Crystal; Symmetry; System; lab value; Theory; Cell volume per atom [Å3/atom]
Mo2InC; R3m; -; -; PBEsol; 14
Ag2CdGeTe4; I-42m; -; -; r2SCAN; 32
Cu3Au-type Mn3Ge; -; -2.4% strain applied along the [001] axis; -; r2SCAN; 13
InGa3N4 (indium gallium nitride); Pmm2; at 16 GPa; -; GFN1-xTB (tight binding); 12
intermetallic FeCo4Mn; P6/mmm; -; -; MEAM (force field); 11
Al5As2Sb3; Imm2; -; -; LDA; 26
intermetallic Pt3Zn; Cmmm; -; Pt3Zn (Pm-3m): volume = 14.75 Å³/atom (diffraction); HSE06; 15
A15 Nb3Au; -; under biaxial strain of +1.5% in the (111) plane; unstrained Nb3Au (Pm-3n): volume = 17.56 Å³/atom (diffraction); r2SCAN+SOC; 18
Pb2Sn2SSe3; Pmm2; -; -; PBEsol; 27
InGa5As3Sb3; P3m1; under biaxial strain of +0.8% in the (0001) plane; -; r2SCAN50; 26
TiAl2Si (titanium aluminum silicide); Cmcm; -; -; PBEsol; 15
In4Ni4Bi3Sb (indium nickel bismuth antimonide); P-43m; -; -; PBEsol; 21